Simulation summary

formula & symmetry & system & measured & functional & remark & result \\
\hline
La$_{3}$VSb$_{5}$ & #193 & - & - & PBEsol+DMFT & - & maximum PM-phase persistent d-shell moment 1.900 μB; largest instantaneous d-shell moment m$_{inst}$ 2.544 μB; mass enhancement factor 2.900 \\
Zr8C4O & P-4m2 & +1% biaxial strain in the (001) plane & - & r²SCAN & - & mean atomic volume 16.1 A^3/atom \\
TlSnBi & #107 & - & - & PBEsol & - & lowest optical-branch frequency at the BZ center (negative for an imaginary mode) 47.23 cm^-1 \\
Hf$_{4}$VRuN$_{4}$ & #8 & - & - & MACE-MPA-0 (machine-learned potential) & without LO-TO splitting & top zone-centre optical mode 509 cm^-1 \\
Pt$_{2}$NiAg$_{3}$ & #12 & lattice fixed to that of Pt$_{2}$NiCu$_{3}$ & - & HSE06 & - & calculated VBM–CBM gap 0.00 eV \\
Si5Ge4Sn & Imm2 & - & - & HSE06 & - & calculated E$_{g}$ (direct) 0.611 eV \\
silver dicyanamide (AgC$_{2}$N$_{3}$) & #63 & +1% [001] uniaxial strain & - & TPSSh & - & calculated E$_{g}$ (direct) 4.111 eV \\
Cu$_{4}$PtAl$_{5}$ & #123 & - & - & AM05 & - & formation energy -0.34 eV per atom \\
CaO2 & I4/mmm & at 12 GPa & - & LDA & - & mean atomic volume 10.2 A^3/atom \\
Hg$_{5}$MgS$_{3}$Se$_{3}$ & #156 & - & - & PBEsol & - & mean atomic volume 26.8 A^3/atom \\
Lu$_{2}$Mo$_{2}$C$_{3}$ & #12 & (001) biaxial strain, ε$_{∥}$ = +1.5%, ε$_{⊥}$ = 0 & - & OFR2 & - & electronic density of states near the Fermi level (within about 0.2 eV) 0.330 states/eV per atom \\
CsCaSbCl6 & P312 & +1% biaxial strain in the (0001) plane & - & PBEsol & - & median optical transition energy 7.112 eV; energy difference ΔE with respect to the unstrained lattice 0.434 meV per atom; ⟨σ$_{∥}$⟩ (tension positive) 0.255 GPa \\
MgPtGa & #107 & - & - & SCAN+rVV10 & - & electronic density of states near the Fermi level (within about 0.2 eV) 0.262 states/eV per atom; ⟨v$_{F}$⟩ 8.752 10⁵ m/s \\
YCoC & #131 & - & - & PBEsol & - & mean atomic volume 14.6 A^3/atom \\
CsCl-type IrAl & - & - & - & PET-OMAD-S (machine-learned potential) & - & mean atomic volume 13.4 A^3/atom \\
Zn$_{2}$SnGeAs$_{4}$ & #42 & - & - & PBEsol & - & mean atomic volume 23.7 A^3/atom \\
Ru$_{2}$CoSi & #216 & - & - & HSE06 & - & net magnetization 1.20 μB per atom \\
moganite (SiO2) & C2/c & +1.6% biaxial strain in the (010) plane & - & BKS (force field) & doubtful & energy difference ΔE with respect to the unstrained lattice 3.833 meV per atom; ⟨σ$_{∥}$⟩ (tension positive) 3.159 GPa \\
BaAlCuTe$_{2}$Se & #36 & - & - & r²SCAN & - & mass density 5.576 g cm⁻³; average nearest-neighbour interatomic distance 2.673 Å; lattice parameter a 4.104 Å; b-axis lattice constant 14.25 Å; cell length c 11.45 Å; mean Al-site bond distance (CN = 6) 2.845 Å \\
C$_{16}$F$_{8}$I$_{2}$ & #14 & P = 8 GPa & - & r2SCAN+D3(BJ) & - & electron effective mass 2.05 mₑ \\
HfVMo2N4 & P3m1 & +1% biaxial strain in the (0001) plane & - & SevenNet-0 (machine-learned potential) & - & mean atomic volume 10.4 A^3/atom \\
PtAuPb$_{2}$ & #51 & - & - & r²SCAN & - & mean atomic volume 23.6 A^3/atom \\
ScInGaTiO6 & R3 & on the lattice of ScInGaCrO6 & - & r²SCAN & - & spin polarization P close to the Fermi level 95.65 %; maximum atom-resolved spin moment 0.721 μB \\
C$_{11}$H$_{15}$CuCl$_{2}$N$_{2}$O$_{2}$ & #1 & P = 4 GPa & - & rVV10 & doubtful: the cell isn't fully relaxed; without LO-TO splitting & top zone-centre optical mode 3332 cm^-1 \\
C16H24Cl2N2O4 & P-1 & +1% biaxial strain in the (001) plane & unstrained C16H24Cl2N2O4 (P-1): volume 8.71 Å³/atom (100 K, diffraction) & r2SCAN+D3(BJ)-ATM & - & mean atomic volume 8.7 A^3/atom \\
Ru$_{2}$CoNiSi$_{4}$ & #65 & - & - & LDA & doubtful: it includes the strain energy of another functional's geometry & formation energy -0.47 eV per atom \\
krypton (Kr) & #194 & - & - & HSE06+D3 & - & lowest optical-branch frequency at the BZ center (negative for an imaginary mode) 18.29 cm^-1 \\
Ca$_{2}$Nb$_{2}$SnGe & #63 & - & - & HSE06 & - & mean atomic volume 23.5 A^3/atom \\
Zr$_{3}$NbSe$_{8}$ & #187 & - & - & r²SCAN & - & calculated VBM–CBM gap 0.00 eV \\
Ca$_{2}$OsBiO$_{6}$ & #148 & (0001) biaxial strain, ε$_{∥}$ = -3%, ε$_{⊥}$ = 0 & - & HSE12 & - & maximum atom-resolved spin moment 2.245 μB \\
Ta$_{2}$Nb$_{2}$VC$_{5}$ & #160 & +0.75% isotropic strain within the (0001) plane & - & MACE-MPA-0 (machine-learned potential) & - & mean atomic volume 11.0 A^3/atom \\
Mg$_{2}$Cd$_{2}$ZnS$_{5}$ & #1 & P1-ordered, unlike-pair fraction 60% & - & mBEEF & doubtful: it includes the strain energy of another functional's geometry & energy relative to the Cm ordering -1.685 meV per atom \\